DFT results

LDA predicts that FeCdGa5 [Ama2] (remark: doubtful: it includes the strain energy of another functional's geometry) has a ΔH_f of 0.0 eV atom⁻¹. OFR2 predicts that IrMn7 [Fm-3m, no. 225] (remark: doubtful) has a magnetic moment per atom of 0.6 μ_B/atom. r²SCAN gives Sr3Ge2O7 [I4/mmm] (+3% uniaxial strain along [110]) a cell parameter a of 3.884 Å, a c of 19.79 Å, a density ρ of 5.788 g/cc, a mean NN distance of 2.071 Å, a shortest O–X distance (X in the first shell) of 1.874 Å and a distance from oxygen to the furthest atom in its first coordination sphere of 1.942 Å. MACE-MPA-0 (machine-learned potential) predicts that Co3CuAl4 [P4/mmm, no. 123] (uniaxial [100] strain of +2.4%) has an E_strain of 3.275 meV per atom and a uniaxial stress σ (positive in tension) of 3.517 GPa. HSE06 gives WCuAl [Imma, no. 74] a volume per atom of 13 Å³ per atom. PET-OMat-S (machine-learned potential) predicts that Ca2MgRhO6 [R-3, no. 148] (under biaxial strain of -3.6% in the (0001) plane) (remark: not the ground state) has an E_strain of 25.15 meV per atom and an avg. in-plane stress (+ = tension) of -9.514 GPa. r²SCAN predicts that BaSrZn2Sn2 [P-3m1, no. 164] (-2.4% equibiaxial strain in (0001), other strain components zero) has a density of states N(E) averaged over approximately E_F ± 0.2 eV of 0.232 states/eV per atom, an E_strain of 14.53 meV per atom and an avg. in-plane stress (+ = tension) of -3.273 GPa. PBEsol predicts that K3LuH2F4 [C2/m, no. 12] has a calculated band-gap energy of 4.2 eV. rVV10 gives carbonyl sulphide (COS) [R3m, no. 160] a direction-averaged hole mass m_h (harmonic mean) of 3.418 m_e, an isotropic shear modulus μ (Hill approximation) of 4.39 GPa, a Young's modulus E in the Hill approximation of 11.29 GPa, a C11 of 12.96 GPa and a C12 of 6.34 GPa. PBEsol+DMFT predicts that NiGaPb2O6 [R3] has a maximum long-time d-shell magnetic moment in the paramagnetic phase of 1.855 Bohr magnetons and a maximum equal-time d-shell moment of 1.900 Bohr magnetons. PBEsol gives tetragonal YNbO4 [I41/a] a volume per atom of 12 Å³ per atom. Experimentally, YNbO4 (C2/c) has a volume of 12.22 Å³/atom (diffraction). r²SCAN gives LiZnBN2 [I-4m2] a calculated band-gap energy of 2.3 eV. BLYP predicts that PtRhNiAl3 [P4mm, no. 99] (uniaxial [110] strain of -2.4%) has a density of states N(E) averaged over approximately E_F ± 0.2 eV of 0.323 states/eV per atom. PET-OMAD-S (machine-learned potential) gives MgAu5Ag2 [I4/mmm, no. 139] (under biaxial strain of +1.5% in the (100) plane) a volume per atom of 17 Å³ per atom. GW (G₀W₀@r2SCAN) gives ordered Ba0.25Sr0.75O [Pm-3m, no. 221] a calculated band-gap energy of 4.2 eV. PET-OMat-S (machine-learned potential) gives Pd2Si [Fm-3m] a ΔH_f of -0.6 eV atom⁻¹. Measurements on Pd2Si (P-62m) find a formation enthalpy of -240 kJ/mol (298 K).